{"compound": "Sr2ScBiO6", "space_group": "R-3", "system": "on the lattice of Ba2ScBiO6", "method": "HSE06", "computed band gap [eV]": 3.52}
{"compound": "NaLi2AcP2 (sodium lithium actinium phosphide)", "space_group": "P-3m1", "system": "-4.5% biaxial strain in the (0001) plane", "method": "PBEsol", "volume [Å³/atom]": 18.5}
{"compound": "Na2HgSiS2Se2", "space_group": "Fmm2", "method": "HISS+SOC", "mean electron effective mass [m_e]": 0.23}
{"compound": "YInOSe2", "space_group": "P4/nmm", "method": "HSE06", "remark": "without LO-TO splitting", "highest zone-center phonon frequency [cm-1]": 494}
{"compound": "TiSi2C3", "space_group": "P3m1", "method": "PET-OMat-S (machine-learned potential)", "bulk modulus [GPa]": 184}
{"compound": "Rb2SrO2", "space_group": "P-3m1", "method": "PBEsol", "volume [Å³/atom]": 25.2}
{"compound": "Ti-Nb-Mo-Ga compound TiNbMoGa", "space_group": "Cmm2", "method": "r²SCAN+SOC", "density of states within about 0.4 eV of the Fermi level [states/eV per atom]": 0.479}
{"compound": "CrB-type scandium monosilicide", "space_group": "Cmcm", "observed": "a = 3.988, b = 9.882, c = 3.659 Å (powder, experimental cell quoted from ICSD 42946, on the paper's own axes), density = 3.363 g/cm³ (X-ray)", "method": "r2SCAN", "lattice constant a [Å]": 3.992, "lattice constant b [Å]": 9.891, "lattice constant c [Å]": 3.664, "density [g/cm³]": 3.353, "mean distance to the nearest neighbour [Å]": 2.600, "mean distance from Si to its 2 nearest neighbours [Å]": 2.431}
{"compound": "LaAlSi", "space_group": "I41md", "method": "r2SCAN", "lowest optical phonon at the zone centre (negative if imaginary) [cm⁻¹]": 110.4}
{"compound": "Na4ZnSb2 (sodium zinc antimonide)", "space_group": "R-3m", "method": "r2SCAN", "volume [Å³/atom]": 32.1}
{"compound": "Ga4Al2BAs7", "space_group": "R3m", "method": "PBEsol", "formation energy [eV/atom]": -0.21}
{"compound": "Ti-Pt-Hg compound TiPtHg", "space_group": "P4/nmm", "system": "+3.6% shear strain between [100] and [001]", "method": "HISS", "computed band gap [eV]": 0.00}